Simulation summary

Formula & Space group & Case & Theory & Result & experiment \\
\hline
cubic AlIrMnTa & F-43m, #216 & - & LDA & cell parameter a 6.022 angstrom; theoretical density 13.84 g/cm³; mean nearest-neighbour (NN) spacing 2.608 angstrom; shortest interatomic contact 2.608 angstrom & - \\
orthorhombic TiSi (titanium monosilicide) & Cmmm, #65 & - & PBEsol & cell parameter a 3.632 angstrom; b lattice parameter 4.103 angstrom; cell length c 3.788 angstrom & - \\
Rb2Cs2PCl & R-3m & Se substituting for Cl, 1 in 4 & PBE & cell parameter a 5.887 angstrom; cell length c 28.96 angstrom; average bond length at the dopant site (8 nearest neighbors) 3.652 angstrom; change in average atomic volume -0.046 % & - \\
monoclinic Nb₂YLaO₈ & C2, #5 & O-site N (N(O)) (site 4 of 4), on 1 of 16 sublattice sites & PBE & cell parameter a 7.825 angstrom; b lattice parameter 11.38 angstrom; cell length c 5.506 angstrom; average distance from the dopant site to its nearest neighbor 1.972 angstrom; change in average atomic volume -0.095 % & - \\
rhombohedral FeCSe₃ & R-3c, #167 & C-site Sb (Sb(C)), on 1 of 6 sublattice sites & PBEsol & cell parameter a 5.812 angstrom; cell length c 17.26 angstrom; average bond length at the dopant site (3 nearest neighbors) 2.577 angstrom; change in average atomic volume 5.021 % & - \\
tetragonal ZrHfSi₂O₈ & I-4m2, #119 & Si-site B (B(Si)) (site 1 of 2), on 1 of 6 sublattice sites & PBEsol & cell parameter a 6.575 angstrom; cell length c 5.905 angstrom; average bond length at the dopant site (4 nearest neighbors) 1.493 angstrom; change in average atomic volume -1.579 % & - \\
hexagonal AgBaAs & P6₃/mmc, #194 & - & r2SCAN & cell parameter a 4.626 angstrom; cell length c 8.998 angstrom & a = 4.613 Å (X-ray diffraction) \\
ilmenite-type magnesium metagermanate & R-3, #148 & - & PBEsol & cell parameter a 4.970 angstrom; cell length c 13.79 angstrom; theoretical density 4.894 g/cm³; mean nearest-neighbour (NN) spacing 1.910 angstrom; shortest interatomic contact 1.881 angstrom & a = 4.94, c = 13.76 Å (hexagonal, single crystal), density 4.97 g/cm³ (ilmenite) \\